Calculated properties

| compound | space group | system | method | remark | result | experimental value |
|---|---|---|---|---|---|---|
| B6O | R-3m | - | r2SCAN meta-GGA | - | volume per atom 7 Å³/atom | volume = 7.34 Å³/atom (diffraction) |
| LuAuO2 | R-3m | - | r2SCAN meta-GGA | - | bulk modulus B_0 134 GPa | - |
| Zr3TiSn4O12 | P1 | N on O's site | the study of a defect (r2SCAN+rVV10, against HSE06's band edges, with one trapped carrier's self-interaction removed) | - | formation energy of the defect with the Fermi level at mid-gap, under growth conditions that favour it 1.53 eV | - |
| PbHg2Sc3Hf3N5 | P3m1 | - | DFT (PBEsol) | - | ΔE_f -1.5 eV per atom | - |
| Al3O3(PO4) | P2_1/c | (100) face | r2SCAN meta-GGA | - | surface energy γ 0.5 J/m2 | - |
| (210) LiNi2Al surface | Fm-3m | - | r2SCAN meta-GGA | - | surface energy γ 1.9 J/m2 | - |
| AgGa7Se8 | P-3m1 | - | r2SCAN+rVV10 | - | D_calc 5.14 g/cm³; E_compound − E_competing phases 109 meV per atom; cohesive energy (E_coh) 3.41 eV per atom; DOS at the Fermi level 0.12 per eV per atom | - |
| CuNi14CoTh16N32 | Cm | - | r2SCAN meta-GGA | - | volume per atom 13 Å³/atom | - |
| alpha-Al2O3 | R-3c | - | r2SCAN meta-GGA | - | volume per atom 8 Å³/atom | volume = 8.47 Å³/atom (diffraction) |
| KBa3GeSe3 | I-43m | no spin | r2SCAN meta-GGA | - | volume per atom 36 Å³/atom | - |
| (011) β-HfB2O5 surface | - | - | r2SCAN meta-GGA | - | ionisation energy 7.3 eV | - |
| ThAu2InAl | P4/nmm | - | r2SCAN meta-GGA | - | volume per atom 22 Å³/atom | - |
| Sc4Ir3Tl2 | I4/mmm | - | r2SCAN meta-GGA | - | theoretical band gap 0.0 eV | - |
| LaSiTe3 | R-3 | - | r2SCAN meta-GGA | - | modulus of elasticity in shear 8 GPa; modulus of elasticity in tension 21 GPa | - |
| NiPt2GaSb2 | P63/mmc | - | r2SCAN meta-GGA | - | D_calc 11.57 g/cm³; E_compound − E_competing phases 47 meV per atom; cohesive energy (E_coh) 4.46 eV per atom; DOS at the Fermi level 0.42 per eV per atom | - |
| Nb2S | P4/nmm | - | DFT (PBEsol) | - | modulus of elasticity in shear 67 GPa; modulus of elasticity in tension 169 GPa | - |
| TaW2B2 | P4/mbm | - | r2SCAN meta-GGA | - | modulus of elasticity in shear 192 GPa; modulus of elasticity in tension 481 GPa | - |
| Zr2B3 | Cmcm | - | r2SCAN meta-GGA | - | D_calc 6.17 g/cm³; E_compound − E_competing phases 28 meV per atom; cohesive energy (E_coh) 6.92 eV per atom; DOS at the Fermi level 0.34 per eV per atom | - |
| LiBiSe2 | C2/c | - | r2SCAN+rVV10 | - | D_calc 6.44 g/cm³; E_compound − E_competing phases 9 meV per atom; cohesive energy (E_coh) 3.21 eV per atom | - |
| RuIrSiP | P21/c | - | r2SCAN meta-GGA | - | D_calc 10.60 g/cm³; E_compound − E_competing phases 81 meV per atom; cohesive energy (E_coh) 5.98 eV per atom; DOS at the Fermi level 0.51 per eV per atom | - |
| Hf12TlC8Sb8 | R-3m | - | r2SCAN meta-GGA | - | net magnetic moment μ 0.0 μB per atom | - |
| Ru2Al2Si | I4mm | - | r2SCAN meta-GGA | - | ΔE_f -0.8 eV per atom | - |
| Fe15Co12Cu2Ga3 | P-4m2 | - | r2SCAN meta-GGA | the magnetic order is undecided | largest site-resolved magnetic moment 3.12 Bohr magnetons; magnetic polarization J 0.00 T; Fermi-level spin polarization magnitude 0.00 %; E(lowest non-FM order) − E(FM) -1 meV per magnetic atom | - |
| Zn3WN4 | Pmn21 | - | HSE06 hybrid DFT | - | theoretical band gap 3.9 eV | band gap = 4.0 eV (powder, diffuse reflectance) |
| NaTaOCl4 | C2 | - | HSE06 hybrid DFT | - | theoretical band gap 4.0 eV | - |
| Li6CaTe4 | P4_2/nmc | - | r2SCAN meta-GGA | - | energy separation between the highest and second-highest valence bands at the VBM k-point 0.04 eV | - |
| ilmenite-type MnGeO3 | R-3 | - | r2SCAN+U | - | ΔE_f -2.0 eV per atom | - |
| Ga(OH)2F | P-1 | - | HSE06 hybrid DFT | - | theoretical band gap 5.9 eV | - |
| ordered Ba0.5Sr0.5Ni2V2O8 | I-4c2 | - | r2SCAN+U | - | largest site-resolved magnetic moment 1.68 Bohr magnetons; magnetic polarization J 0.00 T; E(lowest non-FM order) − E(FM) -14 meV per magnetic atom | - |
| GaAsO4 | P2_1/c | - | HSE06 hybrid DFT | - | theoretical minimum direct band gap 4.69 eV; theoretical band gap with SOC 4.55 eV | - |
| Ge3Ir2Te3 | R-3 | - | r2SCAN+rVV10 | - | bulk modulus B_0 109 GPa | - |
| TiPt2Cd | P4/mmm | - | r2SCAN meta-GGA | the magnetic order is undecided | net magnetic moment μ 0.0 μB per atom | - |